First-principles data

r²SCAN run on B2 ruthenium aluminide (space group Pm-3m) finished: volume per atom = 13.3 A^3/atom [experiment: volume 13.39 Å³/atom (diffraction)]